tetragonal AsBiGa2 (P-4m2, No. 115); rSCAN (remark: doubtful); mean Fermi velocity ⟨vF⟩ 9.757 10⁵ m/s
rock-salt YBi (Fm-3m); DFT (PBE); mean Fermi velocity ⟨vF⟩ 6.954 10⁵ m/s
cubic MoRuV2 (Fm-3m, No. 225), P = 1.5 GPa; SCAN (remark: doubtful); mean Fermi velocity ⟨vF⟩ 3.137 10⁵ m/s
hexagonal ordered Hf0.5Ti0.5N (P-6m2, No. 187); revPBE (remark: doubtful); mean Fermi velocity ⟨vF⟩ 4.615 10⁵ m/s
cubic AgAu3 (Pm-3m, No. 221), cell parameters taken from CuAu3; DFT (r2SCAN); mean Fermi velocity ⟨vF⟩ 10.78 10⁵ m/s
alpha-NiS, biaxially strained by +2.4% in the (11-20) plane; DFT (LDA) (remark: doubtful); mean Fermi velocity ⟨vF⟩ 3.497 10⁵ m/s
body-centered cubic Au; PBE+D3(BJ); mean Fermi velocity ⟨vF⟩ 14.18 10⁵ m/s; stiffness matrix element C11 153.8 GPa; stiffness matrix element C12 164.0 GPa; stiffness matrix element C44 71.77 GPa
VMoN2 (P4/mmm), at 3 GPa; DFT (PBE) (remark: doubtful); mean Fermi velocity ⟨vF⟩ 3.903 10⁵ m/s; maximum spin magnetic moment on a single atom 0.496 μB
monoclinic SbSn3 (Pm, No. 6), cell parameters taken from Bi3Sb; DFT (PBEsol) (remark: doubtful); mean Fermi velocity ⟨vF⟩ 7.347 10⁵ m/s
cubic AgAu2Sn (F-43m, No. 216); DFT (PBEsol); mean Fermi velocity ⟨vF⟩ 9.298 10⁵ m/s
rock-salt CrN (Fm-3m, No. 225), uniaxially strained by -1% along [111]; DFT (r2SCAN) (remark: not the ground state); mean Fermi velocity ⟨vF⟩ 2.573 10⁵ m/s; spin polarization near the Fermi level 74.76 %; maximum spin magnetic moment on a single atom 2.855 μB [lab value: unstrained CrN (Fm-3m): ordered moment 2.4 μB (for Cr, in the orthorhombic phase below the Néel point, by neutron diffraction)]
TiMoN2 (P-3m1), +1% biaxial strain in the (0001) plane; AM05; mean Fermi velocity ⟨vF⟩ 3.270 10⁵ m/s